- ordered Ta0.4Nb0.6N (space group Immm, orthorhombic): MACE-MPA-0 (machine-learned potential) (remark: without LO-TO splitting) highest Γ-point phonon frequency 524 cm⁻¹
- LiSnBi (space group F-43m): optB88-vdW theoretical E_gap 0.00 eV
- ordered Ga0.5Al0.5As (space group P3m1, trigonal), (0001) biaxial strain, ε = +3.6%: LAK reciprocal of the direction-averaged inverse hole effective mass 0.208 mₑ, ΔE vs. the undeformed cell 30.73 meV per atom, average in-plane normal stress (+ tensile, − compressive) 5.340 GPa
- α-tin (space group Fd-3m, cubic): PET-OMAD-S (machine-learned potential) GH 18.45 GPa, isotropic Young's modulus in the Voigt–Reuss–Hill (VRH) scheme 48.27 GPa, C11 57.82 GPa, C12 33.87 GPa, C44 24.66 GPa, Poisson's ratio (Hill) 0.308 [lab value: C11 = 69 GPa (semiconducting form), C12 = 29 GPa (diamond), C44 = 32 GPa (inelastic neutron scattering data); Sn (beta (white tin), I41/amd): Poisson's ratio = 0.33; Sn (body-centred tetragonal, I41/amd): shear modulus = 19 GPa; Sn (β (tetragonal), I41/amd): Young's modulus = 44 GPa]
- ordered ZrGeSe0.5S0.5 (space group P4mm, tetragonal): LDA (remark: doubtful) DOS near EF (about ±0.2 eV) 0.154 states/eV per atom
- BaMg2P2 (space group P-3m1, trigonal): PET-OMat-S (machine-learned potential) lowest ω_opt(Γ) (< 0 if imaginary) 97.97 cm⁻¹
- h-magnesia (space group P6_3/mmc, hexagonal), (11-20) biaxial strain, ε = -0.8%: PBE lowest ω_opt(Γ) (< 0 if imaginary) 287.6 cm⁻¹, mean electronic dielectric constant ε∞ 2.969, static refractive index n(0) averaged over directions 1.723 [lab value: unstrained MgO (Fm-3m): refractive index = 1.66 (at 4300 nm, 298 K); unstrained MgO (phase not stated): electronic permittivity = 2.95 (optical frequencies)]
- Zr5CrN6 (space group Pmmm, orthorhombic): r2SCAN theoretical E_gap 0.00 eV
- ordered GeS0.125Se0.375Te0.5 (space group Pm, monoclinic), under uniaxial strain of +2.4% in the [010] direction, other dimensions fixed: HSE06@PBE theoretical smallest direct gap 0.852 eV
- zinc-blende CrSb (space group F-43m): r2SCAN (remark: doubtful: it includes the strain energy of another functional's geometry) relative energy vs. the P63/mmc polymorph 452.1 meV per atom
- ordered Sn0.4Ge0.6Te (space group C2/m, monoclinic): rev-vdW-DF2 (remark: doubtful) electron band mass 0.09 mₑ
- W3S4Se2, ultrathin sheet, biaxially strained in plane by +2.4%: r2SCAN mean NN distance 2.453 Å, z_max − z_min of the atomic positions 3.235 Å, min. W–1NN distance 2.414 Å, longest W bond length in the first coordination shell 2.552 Å